First-principles data

formula  symmetry  case  theory  remark  result  experimental value
Fr2NaAsBr6  Fm-3m  neutral vacant francium site, 40-atom cell  PBEsol  doubtful: the moment doesn't fit the electron count, so bands are partly filled on this k-mesh  theoretical widest gap near the Fermi level 2.360 eV; theoretical gap between filled and empty levels 0.000 eV  -
Sc6GaN7  I4/mmm  -  HISS+SOC  -  theoretical widest gap near the Fermi level 1.611 eV; theoretical gap between filled and empty levels 1.611 eV  -
Pb4Sn3S7  R3m  lead-site bismuth (site 2 of 4), 6.25% Bi  HSE06  doubtful: the cells may differ in a second way, such as a distortion that only some of them made, so their differences needn't come from the stated change  theoretical widest gap near the Fermi level 0.685 eV  -
YBiV2O8  I-4m2  oxygen-site hydrogen (site 2 of 2), 12.5% H  M06-2X  -  theoretical widest gap near the Fermi level 6.754 eV; theoretical gap between filled and empty levels 6.754 eV; net spin moment of the cell 1 μB; largest spin moment on one atom 0.978 μB  undoped Bi0.5Y0.5VO4 (alloy, I41/amd): band gap = 2.7 eV (diffuse reflectance onset)
tetragonal SrTiO3  I4/mcm  strontium-site lead, 1 in 8  PBEsol  -  theoretical widest gap near the Fermi level 1.984 eV; theoretical gap between filled and empty levels 1.984 eV  undoped SrTiO3 (perovskite, I4/mcm): band gap = 3.26 eV (single crystal, 3 K, optical absorption)
johachidolite (CaAlB3O7)  -  neutral vacant calcium site, 48-atom cell  HSE06  -  theoretical widest gap near the Fermi level 6.791 eV; theoretical gap between filled and empty levels 0.000 eV; net spin moment of the cell 2 μB; largest spin moment on one atom 0.265 μB  -
Ba2In2O5  Pmm2  indium-site cadmium (6-fold site), 25% Cd  r2SCANh  doubtful: the k-mesh, or the interpolation on it, may be too coarse  theoretical widest gap near the Fermi level 0.671 eV; net spin moment of the cell 0.500 μB; largest spin moment on one atom 0.134 μB  Ba2In2O5 (Ima2): optical gap = 2.94 eV (at an unstated temperature, by diffuse reflectance spectroscopy, on a polycrystal)
Ga4P2AsSb  P222_1  -  HISS  -  theoretical widest gap near the Fermi level 1.671 eV; theoretical gap between filled and empty levels 1.671 eV  -